Simulation summary

| Compound | Space group | Case | Theory | Remark | Result | measured |
|---|---|---|---|---|---|---|
| cubic Ca₂GeZn | Fm3̄m | - | r2SCAN | - | cell volume per atom 23.8 Å³ per atom | - |
| α-HgS | - | - | HSE06+D3 | - | formation energy from the elements -0.25 eV per atom | formation enthalpy = -58.2 kJ/mol (α (cinnabar), 298 K) |
| Cs2BaI4 | Imma | - | PBE | - | cell volume per atom 67.2 Å³ per atom | - |
| CrTiV3N5 | Amm2 | - | PBE | - | formation energy from the elements -1.09 eV per atom | - |
| monoclinic CdCl₂O₅V₂ | P2₁/m | - | r2SCAN+rVV10 | - | cell volume per atom 15.9 Å³ per atom | - |
| monoclinic LiLu₅S₈ | C2/m | - | r2SCAN | - | cell volume per atom 22.7 Å³ per atom | - |
| triclinic Br₂H₄O₂Se | P1 | - | r2SCAN+rVV10 | - | cell volume per atom 17.0 Å³ per atom | - |
| tetragonal FLaO | - | - | r2SCAN+rVV10 | - | formation energy from the elements -4.11 eV per atom | FLaO (R-3m): formation enthalpy = -1211 kJ/mol (powder, 298 K, oxide melt drop solution calorimetry) |
| orthorhombic AlNaZn | Imma | - | r2SCAN | - | formation energy from the elements -0.02 eV per atom | - |
| orthorhombic AlO₄Sb | Cmmm | - | r2SCAN | - | calculated minimum vertical gap between the valence and conduction bands 2.70 eV | - |
| trigonal InIr₂Zn₂ | P3̄m1 | - | r2SCAN | - | formation energy from the elements -0.06 eV per atom | - |
| orthorhombic Br₇NP₂ | Amm2 | - | r2SCAN+D4 | - | formation energy from the elements -0.32 eV per atom | - |
| orthorhombic CClNPbS | Pnma | - | r2SCAN+rVV10 | - | bulk elastic modulus 36 GPa | - |
| Ni3Ga | Pm-3m | - | LDA | the magnetic order is undecided | magnetization M 0.15 μB per atom | Ni3Ga (Pm-3m): saturation moment per atom = 0.122 μB (doped with 1 at.% Fe; printed per Fe atom, magnetization) |
| ThIrAl2Si | I4mm | - | r2SCAN | - | modulus of rigidity (G) 66 GPa; Young's modulus of elasticity 168 GPa | - |
| hexagonal LuS₂Tl | P6₃/mmc | - | r2SCAN+rVV10 | - | formation energy from the elements -1.69 eV per atom | - |
| LaAuSn | P-62m | no spin | r2SCAN | - | ρ_calc 9.61 g cm⁻³; cohesion energy 4.35 eV per atom; Fermi-level density of states 0.119 per eV per atom | - |
| CrB3 | R-3m | - | PBE | - | ρ_calc 4.70 g cm⁻³; cohesion energy 6.02 eV per atom; Fermi-level density of states 0.38 per eV per atom | - |
| tetragonal Ge₂Rh₂U | P4/nmm | treated as non-magnetic | r2SCAN | - | cell volume per atom 17.2 Å³ per atom | - |
| rhombohedral Ce₂PSb | R3̄m | - | PBE | - | ρ_calc 6.38 g cm⁻³; decomposition energy ΔEd (compound minus competing phases) 29 meV/atom; cohesion energy 4.99 eV per atom; Fermi-level density of states 2.23 per eV per atom | - |
| LaSbO3 | P21/c | - | r2SCAN | - | ρ_calc 6.00 g cm⁻³; decomposition energy ΔEd (compound minus competing phases) 101 meV/atom; cohesion energy 5.55 eV per atom | - |
| cubic CuS₈V₄ | F4̄3m | - | PBEsol | - | formation energy from the elements -0.89 eV per atom | - |
| Li2MgRuH6 | P-31m | - | r2SCAN | - | ρ_calc 2.32 g cm⁻³; decomposition energy ΔEd (compound minus competing phases) 14 meV/atom; cohesion energy 2.95 eV per atom | - |
| orthorhombic La₂S₅Sn | Pbam | - | a fit to the RPA's screening (on r2SCAN's bands) | - | range-separation parameter of the model dielectric function 1.31 Å⁻¹ | - |